At the r²SCAN level, an antimony substitutional on sulfur (10-fold site) in Sr₂Bi₂O₂S₃ [No. 12] (1 out of 9) shows a calculated max. energy gap near E_F of 1.245 eV and a calculated electronic gap between occupied and empty levels of 0.000 eV.
At the HISS level, a lutetium substitutional on lanthanum in La₃YO₆ [No. 148] (1 out of 12) shows a calculated max. energy gap near E_F of 6.046 eV and a calculated electronic gap between occupied and empty levels of 6.046 eV.
According to HSE, Be₂Hg₂STe₃ [No. 25] has a calculated max. energy gap near E_F of 0.959 eV and a calculated electronic gap between occupied and empty levels of 0.959 eV.
At the HSE level, Cd₅HgSSe₅ [No. 146] shows a calculated max. energy gap near E_F of 1.335 eV and a calculated electronic gap between occupied and empty levels of 1.335 eV.
According to BEEF-vdW, Ba₂ZrTiO₆ [No. 225] has a calculated max. energy gap near E_F of 2.425 eV and a calculated electronic gap between occupied and empty levels of 2.425 eV. When Ba2ZrTiO6 (alloy, Pm-3m) is measured, the band gap is 3.3 eV (diffuse reflectance).
At the TM level, a molybdenum substitutional on aluminum in Rh2O3(II)-type aluminum(III) oxide (12.5% Mo doping) (remark: doubtful) shows a calculated max. energy gap near E_F of 2.388 eV. Measurements on undoped Al2O3 (α, R-3c) find a band gap of 8.7 eV (single crystal).
According to r²SCAN, a neutral zinc vacancy defect (site 1 of 2) in CdZn₂S₃ [No. 160] (24-site supercell) has a calculated max. energy gap near E_F of 2.144 eV and a calculated electronic gap between occupied and empty levels of 0.000 eV.
At the HSEsol level, an indium substitutional on calcium in burnt lime (1 out of 27) shows a calculated max. energy gap near E_F of 3.384 eV, a calculated electronic gap between occupied and empty levels of 1.036 eV, a net spin magnetic moment per cell of 1 μ_B and a largest local spin magnetic moment μ_spin of 0.274 μ_B. Experimentally, undoped CaO (Fm-3m) has a band gap of 6.9 eV (direct, from optical data).
According to HSE, potassium indium double tungstate [No. 164] has a calculated max. energy gap near E_F of 6.358 eV and a calculated electronic gap between occupied and empty levels of 6.358 eV.
At the HSEsol level, a sheet of SrGe2As2 shows a calculated max. energy gap near E_F of 1.165 eV and a calculated electronic gap between occupied and empty levels of 1.165 eV.
According to r2SCAN+rVV10, a boron substitutional on oxygen (4-fold site) in trilead tetraoxide [No. 55] (1 out of 16) (remark: doubtful: it relaxed to a cell whose proportions differ from the given one's by over 8%) has a calculated max. energy gap near E_F of 0.269 eV and a calculated electronic gap between occupied and empty levels of 0.269 eV. When undoped Pb3O4 (red lead, P42/mbc) is measured, the band gap is 2.14 eV.
According to HSEsol, TlAsSe₃ [No. 4] has a calculated max. energy gap near E_F of 1.651 eV and a calculated electronic gap between occupied and empty levels of 1.651 eV.
At the GGA-PBEsol level, Y substituting for Mg in Mg2CdZn2O5 [I-4m2] (1 in 10) shows a calculated max. energy gap near E_F of 1.071 eV and a calculated electronic gap between occupied and empty levels of 0.000 eV.
According to PBEsol+D3, Sb substituting for Si in Bi2SiO5 [Cmc21] (1 in 4) has a calculated max. energy gap near E_F of 1.679 eV and a calculated electronic gap between occupied and empty levels of 0.097 eV.
According to r2SCAN+D3(BJ)-ATM, K₃WO₃F₃ [No. 146] has a calculated max. energy gap near E_F of 5.068 eV and a calculated electronic gap between occupied and empty levels of 5.068 eV. Experimentally, K3WO3F3 (monoclinic, Cm) has a band gap of 4.3 eV (298 K).
At the CAM-B3LYP level, a zinc substitutional on copper in Rb₂Cu₂TiS₄ [No. 132] (1 out of 8) (remark: doubtful) shows a calculated max. energy gap near E_F of 2.236 eV. In the lab, undoped Rb2Cu2TiS4 (P42/mcm) shows a band gap of 2.19 eV (optical absorption).
According to r²SCAN, the neutral magnesium self-interstitial in Mg₂CdHgTe₄ [No. 82] (32-site supercell) has a calculated max. energy gap near E_F of 0.955 eV and a calculated electronic gap between occupied and empty levels of 0.955 eV.
At the HSE level, a niobium substitutional on silicon in modified spinel zinc orthosilicate (1 out of 4) shows a calculated max. energy gap near E_F of 2.939 eV, a calculated electronic gap between occupied and empty levels of 0.773 eV, a net spin magnetic moment per cell of 1 μ_B and a largest local spin magnetic moment μ_spin of 0.728 μ_B. Experimentally, undoped Zn2SiO4 (willemite, R-3) has a band gap of 5.4 eV.
At the HLE17 level, a titanium substitutional on aluminum in Sr₃Al₂P₄ [No. 15] (12.5% Ti doping) shows a calculated max. energy gap near E_F of 0.818 eV and a calculated electronic gap between occupied and empty levels of 0.690 eV.
According to HSE, a lead substitutional on gallium (site 3 of 5) in Ga₅AlP₄As₂ [No. 6] (5% Pb doping) has a calculated max. energy gap near E_F of 1.416 eV and a calculated electronic gap between occupied and empty levels of 0.000 eV.
According to GW (G₀W₀@r2SCAN), neutral sulfur on the tellurium site in ZrPtS₃Te [No. 156] (24-site supercell) has a calculated max. energy gap near E_F of 0.883 eV and a calculated electronic gap between occupied and empty levels of 0.883 eV.
According to HSE, a neutral cadmium vacancy defect (site 2 of 3) in Cd₅HgTe₆ [No. 146] (24-site supercell) (remark: doubtful) has a calculated max. energy gap near E_F of 1.094 eV, a net spin magnetic moment per cell of 0.240 μ_B and a largest local spin magnetic moment μ_spin of 0.042 μ_B.
According to r²SCAN, a selenium substitutional on sulfur (site 3 of 6) in Bi₃InS₆ [No. 8] (1 out of 18) has a calculated max. energy gap near E_F of 1.183 eV and a calculated electronic gap between occupied and empty levels of 1.183 eV.
According to PBE0, a neutral Cu interstitial in Gd3AlO6 [Cmc21] (40-atom cell) has a calculated max. energy gap near E_F of 3.063 eV, a calculated electronic gap between occupied and empty levels of 1.703 eV and a largest local spin magnetic moment μ_spin of 6.923 μ_B.